When rhombohedral Y4HfZr3O14 in R-3m, #166 is calculated with r2SCAN meta-GGA, the V/N is 13.1 Å3/atom.
We ran AM05 on TiNiCo2 in P4/mmm (at 7.5 GPa) and found that its V/N is 10.7 Å3/atom.
We ran TASK on Sr3Pb5O8 in I4mm (on the lattice of Ba3Pb5O8) and found that its directional harmonic mean hole mass ⟨1/mh*⟩⁻¹ is 2.564 m₀.
We ran DFT-LDA on tetragonal TaCo5Al4 in P4/mmm, #123 and found that its theoretical Eg is 0.00 eV.
We ran DFT (PBEsol) on NaBaHgBi in F-43m and found that its V/N is 32.4 Å3/atom.
We ran HSE06 hybrid DFT on orthorhombic Nb2PtLi3 in Pmm2, #25 (with the lattice vectors of Nb2PtPd3) and found that its theoretical Eg is 0.00 eV.
We ran DFT-LDA on tetragonal Ba2CoAgN in P4/mmm, #123 and found that its formation energy per atom is -0.52 eV/atom.
When tetragonal LaZr2Ru2 in I4/mmm, #139 is calculated with r2SCAN meta-GGA, the ρ is 7.702 g/cm³, the mean NN distance is 2.801 Å, the cell parameter a is 4.441 Å, the lattice parameter c is 11.45 Å and the average nearest-neighbor distance at the 5-coordinate Ru site is 2.692 Å.
We ran evGW@r2SCAN on monoclinic Ag2AlGaS2Te2 in C2, #5 and found that its theoretical lowest direct bandgap is 2.124 eV.
When hexagonal Mn3ZnC2 in P63/mmc, #194 (ISPIN = 1) is calculated with r2SCAN meta-GGA, the V/N is 9.9 Å3/atom.
When tetragonal Nb3Co in P4/mmm, #123 is calculated with DFT (PBEsol), the total magnetic moment per atom is 0.23 μB per atom.
When orthorhombic TiSiO4 in Pmmm, #47 ((001) in-plane biaxial strain of -2%) is calculated with DFT (PBEsol), the longest Ti–X distance (X = first-shell neighbor) is 1.950 Å and the strain component in the direction normal to (001) is 0.741 %.
We ran DFT-LDA on trigonal In4Al2N5As in P3m1, #156 (with the lattice vectors of In4Ga2N5As) and found that its DOS within ~0.4 eV of EF is 0.190 states/eV per atom.
When rhombohedral AgSn2Sb in R-3m, #166 is calculated with r2SCAN meta-GGA, the cell parameter a is 4.247 Å, the lattice parameter c is 20.11 Å, the ρ is 7.407 g/cm³ and the mean NN distance is 2.931 Å.
We ran SCAN+rVV10 on KHgCl3 in Pm-3m and found that its DOS within ~0.2 eV of EF is 0.111 states/eV per atom.
We ran r2SCAN+rVV10 on tetragonal Pd8Li in I4/mmm, #139 and found that its DOS within ~0.2 eV of EF is 1.197 states/eV per atom.
When CCl4 in I-42m is calculated with HSE06+D3, the V/N is 28.2 Å3/atom.
When tetragonal Ba2SnGeO6 in P4/mmm, #123 is calculated with optB86b-vdW, the DOS within ~0.2 eV of EF is 0.137 states/eV per atom.
We ran DFT (PBEsol) on monoclinic CdFe3N4 in Pc, #7 and found that its DOS within ~0.4 eV of EF is 0.660 states/eV per atom.
When FeGaO4 in I41md is calculated with PBEsol+DMFT, the largest long-lived d-shell local moment in the paramagnetic state is 2.848 Bohr magnetons and the largest instantaneous d-shell magnetic moment is 3.114 Bohr magnetons.
We ran MS-B86bl on NbW4Si3C8 in P3m1 and found that its DOS within ~0.4 eV of EF is 0.451 states/eV per atom.
When cubic CuInCr4Se8 in F-43m, #216 (tetrahedral magnetic structure) is calculated with DFT-LDA, the max. atomic spin moment ms is 2.616 Bohr magnetons and the E − E(FM start) is 29.16 meV per Cr atom.
When tetragonal Li2MgPbS4 in I-4, #82 is calculated with PET-MAD-S 1.6 (machine-learned potential) (remark: without LO-TO splitting), the maximum zone-center phonon frequency (no LO-TO splitting) is 362 1/cm.
We ran SevenNet-0 (machine-learned potential) on rhombohedral BaSrSn2H12 in R-3m, #166 and found that its elastic tensor component C44 is 8.02 GPa, its Poisson's ratio νH in the Hill approximation is 0.329, its longitudinal acoustic velocity (polycrystalline average) is 3.594 km/s, its polycrystalline transverse sound velocity is 1.816 km/s and its elastic Debye temperature θD is 259.0 K.
When cubic CrAu3 in Pm-3m, #221 is calculated with TM, the total magnetic moment per atom is 1.12 μB per atom.
We ran EAM (force field) on orthorhombic Mo2NiPt in Pmm2, #25 and found that its V/N is 14.8 Å3/atom.
When hexagonal Fe2Si in P-62m, #189 (at 3 gigapascals) is calculated with MACE-MPA-0 (machine-learned potential) (remark: doubtful: it relaxed to a cell whose proportions differ from the given one's by over 8%), the V/N is 11.1 Å3/atom.
When orthorhombic TlOI in Pmmn, #59 is calculated with r2SCAN+D3(BJ), the ρ is 7.387 g/cm³, the mean NN distance is 2.463 Å, the cell parameter a is 3.970 Å, the lattice parameter b is 4.149 Å, the lattice parameter c is 9.480 Å and the average nearest-neighbor distance at the 2-coordinate I site is 2.945 Å.
When C3H6NSb in C2/c is calculated with HSE06+D3(BJ), the V/N is 11.6 Å3/atom. In the lab, it shows a volume of 12.48 Å³/atom (173 K, diffraction).
When trigonal Bi2O3 in P31c, #159 (-3.6% biaxial strain parallel to (0001), zero out-of-plane strain) is calculated with r2SCAN meta-GGA, the ΔE vs. the undeformed cell is 20.53 meV atom⁻¹ and the mean in-plane stress σ∥ (positive = tensile) is -6.034 GPa.
We ran HSE06 hybrid DFT on spinel Ni2GeO4 (+1.5% strain applied along the [110] axis) and found that its V/N is 10.0 Å3/atom.
When orthorhombic HfW2VO8 in C222, #21 (with the lattice vectors of HfTi2VO8) is calculated with HSE06 hybrid DFT, the max. atomic spin moment ms is 2.280 Bohr magnetons.